Measurements on MoI2 (Cmce) find a volume of 34.64 Å³/atom (diffraction). We ran PET-MAD (a learned potential that was trained on r2SCAN), at its own relaxed structure and not DFT's on MoI2 (Cmce, #64) and found that its volume is 37.3 Å³ per atom. We ran PET-OMATPES (a learned potential that was trained on r2SCAN), at its own relaxed structure and not DFT's on B2 ScAl (Pm-3m, #221) and found that its volume is 19.1 Å³ per atom. When BiVO2(SeO3)2 (P21/c) is measured, the volume is 13.71 Å³/atom (293 K, diffraction). When BiVO2(SeO3)2 (P21/c, #14) is calculated with DFT-LDA, the volume is 13.0 Å³ per atom. As measured, HoRh2 (Fd-3m) has a volume of 17.06 Å³/atom (diffraction). When HoRh2 (Fd-3m, #227) is calculated with HSEsol, the volume is 16.7 Å³ per atom.